According to HSE06, rhombohedral B7P2Bi3Sb2 [R3m] has a theoretical electronic band gap of 0.75 eV.
At the vdW-DF level, tetragonal WGe2 [I4/mmm] shows a lowest q = 0 optical phonon frequency ν_opt (minus sign if imaginary) of 140.9 cm⁻¹.
At the MS-PBEl level, trigonal LiGaSe2 [P3m1] shows a harmonic average of the effective mass of holes over crystal directions of 0.622 m_0.
According to HISS, HgSn3Te3Se [Amm2] (on the lattice of PbSn3Te3Se) has a theoretical electronic band gap of 0.00 eV.
According to r2SCAN+D3(BJ), Co2AsPO8 [P-1] has a D_calc of 4.939 g/cm3, a ⟨dNN⟩ of 1.766 Å, a cell parameter a of 5.256 Å, a b-axis length of 5.306 Å, a lattice constant c of 5.503 Å and an As–neighbour distance averaged over the 6 closest atoms of 1.857 Å.
According to HSE06, monoclinic SrZnP [C2/m] has a lowest q = 0 optical phonon frequency ν_opt (minus sign if imaginary) of 99.73 cm⁻¹.
According to HSE06, CuIn4 [Pm-3m] (remark: doubtful: it includes the strain energy of another functional's geometry) has a formation energy from the elements of 0.13 eV atom⁻¹.
At the r2SCAN+SOC level, orthorhombic MoGeSi [Cmmm] shows a volume of 14.2 Å3/atom.
According to r2SCAN, tetragonal ScAl4Sb5 [I-4] has a relative permittivity εr (electronic contribution, averaged over directions) of 10.24 and a long-wavelength refractive index n∞ averaged over polarisation directions of 3.199.
According to r2SCAN, rock-salt BaO [Fm-3m] has a static dielectric constant ε0 of 58.8. When it is measured, the static permittivity is 31.1 (two-terminal capacitance at 1 MHz).
At the PBEsol level, tetragonal Y2CuIn [P4/mmm] shows a bulk modulus K of 70 GPa.
According to r2SCAN+rVV10, 1T-ZrS2 [P-3m1] has a volume of 22.8 Å3/atom.
According to r2SCAN, tetragonal MgCdHgTe3 [P-4m2] has a volume of 34.8 Å3/atom.
At the HSE06 level, monoclinic KNaIn2I2Br2 [P2/m] shows a formation energy from the elements of -1.16 eV atom⁻¹.
According to r2SCAN, orthorhombic NbNi [Pmma] has a formation energy from the elements of -0.12 eV atom⁻¹. As measured, NbNi (phase not stated) has a formation enthalpy of -45.2 kJ/mol.
At the PBEsol level, orthorhombic NaYSeTe [I2_12_12_1] (remark: doubtful: it relaxed to a cell whose proportions differ from the given one's by over 8%) shows a theoretical electronic band gap of 1.92 eV.